Calculated properties

At the r2SCAN meta-GGA level, Cd2Zn2STe3 (Pmm2) shows a hole effective mass (harmonic mean over directions) of 0.245 mₑ.
According to rVV10, Ge3S2SeTe3 (R3) (at the lattice parameters of Hf3S2SeTe3) has a density of states within about 0.2 eV of the Fermi energy of 0.600 states/eV per atom.
At the r2SCAN meta-GGA level, La4Cr4SeS (C2/m) (remark: not the ground state; doubtful; without LO-TO splitting) shows a top zone-centre optical mode of 226 cm-1.
At the SevenNet-0 (machine-learned potential) level, strontium fluorotitanate (R-3m) shows a volume of 14 Å³/atom.
According to r2SCAN meta-GGA, MgAu3B (Amm2) (on the lattice of MgRh3B) has a ⟨dNN⟩ of 2.105 Å and an average distance from the Au site to its first coordination shell of 2.073 Å.
At the MACE-MPA-0 (machine-learned potential) level, CdAl4P4S (R3m) shows a compression modulus of 85 GPa.
At the DD-PBE0 level, Cu2ZnI4 (I-42m) shows a theoretical energy gap of 3.3 eV. In experiments on Cu2ZnI4 (I-42m), the band gap is 3.1 eV (film, optical absorption).
At the SevenNet-l3i5 (machine-learned potential) level, LuOH (R-3m) shows a volume of 12 Å³/atom.
According to HSE12s, Ca2STe (R3m) has a theoretical lowest direct band-gap energy E_dir of 2.946 eV.
At the GGA-PBEsol level, Cs2Pb2STe2 (C2/m) shows a theoretical energy gap of 0.8 eV.
At the GGA-PBEsol level, vacancy-ordered double perovskite cesium hexabromotitanate shows a volume of 33 Å³/atom.
At the r2SCAN meta-GGA level, B5N3PAs (Imm2) shows a volume of 8 Å³/atom.
According to MS2, TaNbVN3 (P3) has a theoretical energy gap of 0.0 eV.
At the r2SCAN meta-GGA level, Lu2BiAsO8 (C2) ((001) biaxial strain, ε = +1.2%) shows a polarization-averaged long-wavelength refractive index of 2.147.
According to r2SCAN0, CsErS2 (R-3m) ((0001) biaxial strain, ε = +2.4%) has a maximum local spin moment of 2.954 μB.
At the PET-OMAD-S (machine-learned potential) level, TlPS3 (Immm) shows an E_f of -0.3 eV per atom.
According to HSE12s+SOC, W2RuAl3 (P63/mmc) has a density of states within about 0.4 eV of the Fermi energy of 0.378 states/eV per atom.
At the GGA-PBEsol level, MgB (R-3m) shows a phonon contribution to the basal-plane electrical resistivity at room temperature of 5.074 μΩ-cm, a phonon resistivity ρph parallel to c at room temperature of 8.620 μΩ-cm, a λep of 0.395 and an electron mean free path (EMFP) at room temperature of 27.21 nm.
At the PET-OMAD-S+D3(BJ) (machine-learned potential) level, ZrSn2N4 (R3m) shows a volume of 13 Å³/atom.
According to DFT-LDA, L12 NiAu3 (remark: without LO-TO splitting) has a top zone-centre optical mode of 184 cm-1.
At the AM05 level, NaMgBi (F-43m) shows a softest optical mode frequency at q = 0 (negative if unstable) of 158.8 cm-1.
At the HSE06 hybrid DFT level, Ti2TaRh (P4/mmm) (remark: without LO-TO splitting) shows a top zone-centre optical mode of 296 cm-1.
According to HISS+SOC, LaNi3Cu2 (P6/mmm) has a density of states within about 0.4 eV of the Fermi energy of 0.317 states/eV per atom.
At the PBEsol+D3(BJ) level, Ba2HfSe4 (I4/mmm) ((001) biaxial strain, ε = +1.5%) shows a softest optical mode frequency at q = 0 (negative if unstable) of -35.07 cm-1.